Simulation summary

With DFT (r2SCAN), we obtain for a neutral Mg-on-Ir antisite in MgTaIr2 (P4/mmm) (32-atom cell) a density of states within about 0.4 eV of the Fermi level of 0.534 states/eV per atom.

Calculations on Ca₂MgPt₄Si₃ (P4̄m2, No. 115) with MS-B86bl yield a density of states within about 0.4 eV of the Fermi level of 0.495 states/eV per atom.

Calculations on a niobium substitutional on scandium in ScMn₂Ga₄ (I4/mmm, No. 139) (1 in 4) with DFT (r2SCAN) yield a density of states within about 0.4 eV of the Fermi level of 0.511 states/eV per atom, a spin polarisation near the Fermi level of -7.25 %, a net spin moment of the cell of 20.02 μB and a largest spin moment on one atom of 2.951 μB.

With DFT (PBEsol), we obtain for Fe2AlB2 (Cmmm) a density of states within about 0.4 eV of the Fermi level of 0.497 states/eV per atom, a spin polarisation near the Fermi level of -5.64 % and a largest spin moment on one atom of 1.187 μB. Experiment gives Fe2AlB2 (Cmmm) an ordered moment of 1.3 μB (for Fe, 8 K, neutron powder diffraction).

Calculations on a neutral silver vacancy (site 1 of 3) in MgY₄Ag₅ (P4/mmm, No. 123) (40-atom cell) with DFT (r2SCAN) yield a density of states within about 0.4 eV of the Fermi level of 0.688 states/eV per atom.

With DFT (r2SCAN), we obtain for a hafnium substitutional on tantalum in ordered Ta₀.₄Nb₀.₆Ru (P2/m, No. 10) (1 in 6) a density of states within about 0.4 eV of the Fermi level of 0.568 states/eV per atom.

Calculations on Pt substituting for Ru (site 1 of 4) in Ru4Rh (P-3m1) (12.5% Pt) with HISS yield a density of states within about 0.4 eV of the Fermi level of 0.722 states/eV per atom.

With rVV10, we obtain for V substituting for Nb in NbMoSeTe3 (P3m1) (1 in 4) a density of states within about 0.4 eV of the Fermi level of 0.475 states/eV per atom, a spin polarisation near the Fermi level of -6.74 %, a net spin moment of the cell of 3.049 μB and a largest spin moment on one atom of 1.333 μB.

With hybrid DFT (HSE06), we obtain for Pt substituting for Ag (site 2 of 4) in Ag7Cu2 (P-3m1) (1 in 28) a density of states within about 0.4 eV of the Fermi level of 0.221 states/eV per atom.

With r2SCAN+D4, we obtain for La₃Ag₂Al₇ (R3̄m, No. 166) a density of states within about 0.4 eV of the Fermi level of 0.376 states/eV per atom.

With DFT (PBEsol), we obtain for P substituting for Sb (4-fold site) in LaIrPdSb2 (Cmme) (1 in 12) a density of states within about 0.4 eV of the Fermi level of 0.419 states/eV per atom.

With DFT (PBEsol), we obtain for a neutral Si vacancy in Mo2CSi (P-6m2) (36-atom cell) a density of states within about 0.4 eV of the Fermi level of 0.557 states/eV per atom.

With DFT (PBEsol), we obtain for Bi substituting for Cr in TaCr2 (Fd-3m) (1 in 16) a density of states within about 0.4 eV of the Fermi level of 0.952 states/eV per atom.

Calculations on ordered Hf₀.₅Ti₂.₅Ni₂Zn (I4/mmm, No. 139) with DFT (r2SCAN) yield a density of states within about 0.4 eV of the Fermi level of 1.022 states/eV per atom.

With SOGGA, we obtain for a magnesium substitutional on molybdenum (15-fold site) in Mo₅Si₃ (C2/c, No. 15) (1 in 20) a density of states within about 0.4 eV of the Fermi level of 0.608 states/eV per atom.

With HISS, we obtain for a neutral hafnium vacancy in HfZr₂O (Pnna, No. 52) (32-atom cell) a density of states within about 0.4 eV of the Fermi level of 0.378 states/eV per atom.

Calculations on an osmium substitutional on iron (site 2 of 3) in Ti₂Fe₃Ge₂ (R3m, No. 160) (1 in 12) with DFT (r2SCAN) (remark: doubtful) yield a density of states within about 0.4 eV of the Fermi level of 0.577 states/eV per atom, a spin polarisation near the Fermi level of -23.93 %, a net spin moment of the cell of 7.581 μB and a largest spin moment on one atom of 2.298 μB.

With DFT (PBEsol), we obtain for ordered Sn₀.₅Ge₀.₂Si₀.₃ (Imm2, No. 44) a density of states within about 0.4 eV of the Fermi level of 0.138 states/eV per atom.

With AM05, we obtain for Ti₂PtPdGa₂ (P6̄m2, No. 187) a density of states within about 0.4 eV of the Fermi level of 0.702 states/eV per atom.

Calculations on a sodium substitutional on zirconium in Zr₃O (R3̄c, No. 167) (1 in 24) with DFT (r2SCAN) yield a density of states within about 0.4 eV of the Fermi level of 0.599 states/eV per atom.

With DFT (r2SCAN), we obtain for a neutral cobalt-on-zinc antisite in CoZnO₂ (Pc, No. 7) (32-atom cell) a density of states within about 0.4 eV of the Fermi level of 0.230 states/eV per atom, a spin polarisation near the Fermi level of -3.17 %, a net spin moment of the cell of 3 μB and a largest spin moment on one atom of 2.346 μB.

Calculations on WB₂ (R3̄m, No. 166) with DFT (r2SCAN) yield a density of states within about 0.4 eV of the Fermi level of 0.150 states/eV per atom.

Calculations on HfZr₂NbN₄ (P2/m, No. 10) with OFR2 yield a density of states within about 0.4 eV of the Fermi level of 0.370 states/eV per atom.

With r2SCAN+rVV10, we obtain for ordered NbAs₀.₁₂₅P₀.₈₇₅ (Amm2, No. 38) a density of states within about 0.4 eV of the Fermi level of 0.237 states/eV per atom.

Calculations on a neutral silicon vacancy (site 4 of 8) in Hf₂TiNbSi₈ (Pm, No. 6) (24-atom cell) with r2SCAN+SOC yield a density of states within about 0.4 eV of the Fermi level of 0.285 states/eV per atom.

With WC, we obtain for a silver substitutional on nickel in NiAl₂O₄ (I4₁/amd, No. 141) (1 in 4) a density of states within about 0.4 eV of the Fermi level of 0.379 states/eV per atom, a spin polarisation near the Fermi level of -83.15 %, a net spin moment of the cell of 6.946 μB and a largest spin moment on one atom of 1.730 μB.

Calculations on an arsenic substitutional on germanium in SrRu₂Ge₂ (I4/mmm, No. 139) (1 in 10) with hybrid DFT (HSE06) yield a density of states within about 0.4 eV of the Fermi level of 0.329 states/eV per atom.

Calculations on a titanium substitutional on tungsten in WMn₄Ru (F4̄3m, No. 216) (1 in 4) with BLYP (remark: doubtful: the average over energy may be far from the value at the Fermi level itself, and can even change the other way) yield a density of states within about 0.4 eV of the Fermi level of 1.172 states/eV per atom.

Calculations on tI32-BaGe₃ with WC yield a density of states within about 0.4 eV of the Fermi level of 0.424 states/eV per atom.

Calculations on a lithium substitutional on zinc in Mg₂Zn₃Al (R3̄m, No. 166) (1 in 12) with DFT (PBEsol) yield a density of states within about 0.4 eV of the Fermi level of 0.321 states/eV per atom.

With hybrid DFT (HSE06), we obtain for a neutral native palladium interstitial in PtPd₃In₄ (R3, No. 146) (32-atom cell) a density of states within about 0.4 eV of the Fermi level of 0.240 states/eV per atom.

With r2SCAN+D3(BJ)-ATM, we obtain for a neutral zinc-on-silver antisite (site 2 of 4) in Ag₉Zn₂Al (P4/mmm, No. 123) (24-atom cell) a density of states within about 0.4 eV of the Fermi level of 0.296 states/eV per atom.